orthorhombic LaAu (Pnma, orthorhombic) by DFT-HSE06 => energy of formation -0.84 eV/atom
stibnite (antimony(III) sulfide) by PBE0 => energy of formation -0.27 eV/atom; vs experiment: formation enthalpy -36 kcal/mol, or -0.312 eV/atom (298 K)
KV4O10 (Cmcm) by optB86b-vdW => energy of formation -2.50 eV/atom
X2-yttrium monosilicate by HSEsol => energy of formation -3.61 eV/atom; vs experiment: formation enthalpy -2868 kJ/mol (high-temperature drop solution calorimetry)
rock salt yttrium monosulfide (Fm-3m, cubic) by PBE0 => energy of formation -2.16 eV/atom
wurtzite indium(III) nitride (P63mc, hexagonal) by r²SCAN+D3 => energy of formation -0.14 eV/atom; vs experiment: formation enthalpy -17.6 kJ/mol (wurtzite, 298 K)
orthorhombic neodymium orthoferrite by DFT-PBE => energy of formation -2.34 eV/atom; vs experiment: formation enthalpy -1362 kJ/mol, or -2.824 eV/atom (298.15 K)
cubic CsPbCl3 (Pm-3m) by revTPSS => energy of formation -1.55 eV/atom
CsGdZnTe3 (Cmcm) by LAK => energy of formation -1.23 eV/atom
Ruddlesden-Popper Sr2TiO4 (I4/mmm) by vdW-DF-cx => energy of formation -3.24 eV/atom; vs experiment: formation enthalpy -2287.4 kJ/mol (298 K)
Ni3S4 (Fd-3m) by revPBE+D3 (remark: D3 may have made this false) => energy of formation -0.49 eV/atom; vs experiment: formation enthalpy -301.2 kJ/mol (298 K)
alpha-manganese arsenide (P63/mmc, hexagonal) by r²SCAN+D3 => energy of formation -0.47 eV/atom; vs experiment: formation enthalpy -13.7 kcal/mol, or -0.297 eV/atom (298 K)
orthorhombic BaSn2S5 (Pccn, orthorhombic) by vdW-DF2 => energy of formation -0.92 eV/atom
monoclinic manganese phosphorus trisulfide (C2/m, monoclinic) by r²SCAN+D4 => energy of formation -0.69 eV/atom
trigonal STGS (P321, trigonal) by DFT-r2SCAN => energy of formation -2.92 eV/atom
LuPd3 (Pm-3m) by r²SCAN+D4 => energy of formation -0.92 eV/atom